Computed values

Formula & Space group & System & experiment & Functional & Cell volume per atom [Å3/atom] \\
\hline
TlGaSSe & #12 & uniaxially strained by +3% along [100] & - & SCAN+rVV10 & 25 \\
ordered Sn0.25Si0.25Ge0.5 & #25 & uniaxially strained by -1.6% along [100] & - & DFT-LDA & 24 \\
RuAl2 & #139 & - & - & DFT-LDA & 13 \\
VPt2 & #63 & - & VPt2 (Immm): volume = 14.39 Å³/atom (diffraction) & HSE06 hybrid DFT & 14 \\